Computed values

## ordered GeS$_{0.5}$Se$_{0.5}$ (Pmmn)
B3PW91 results
remark: doubtful: the step to a band edge, which was taken from another method's bands, may not hold here
theoretical bandgap energy: 1.12 eV
measured: GeS0.5Se0.5 (alloy, Pnma): band gap 1.28 eV (optical absorption)

## Ga3ScO6 (R3)
DFT-PBE results
remark: doubtful: it includes the strain energy of another functional's geometry
enthalpy of formation: -2.18 eV per atom

## TlScF$_4$ (P4/mmm)
PET-MAD-S 1.6 (machine-learned potential) results
enthalpy of formation: -3.49 eV per atom

## Fe3Co3Ni4 (P4mm), -2% uniaxial strain along [001]
DFT-PBE results
volume: 11.1 Å³/atom

## hexagonal Li3P (P63/mmc), +1% biaxial strain in the (0001) plane
PBE+D3 results
strain-induced change in total energy: 1.151 meV atom⁻¹
average in-plane stress (tensile positive): 1.313 GPa

## HfSnSe2Te2, sheet
DFT-r2SCAN results
remark: doubtful
WF: 5.62 eV

## ordered Cd$_{0.5}$Zn$_{0.5}$S (P3m1), P3m1 site ordering, fraction of unlike pairs = 12%
DFT-r2SCAN results
enthalpy of formation: -0.85 eV per atom

## EuNi$_3$Ga$_2$ (P6/mmm)
PBE+U results
volume: 15.8 Å³/atom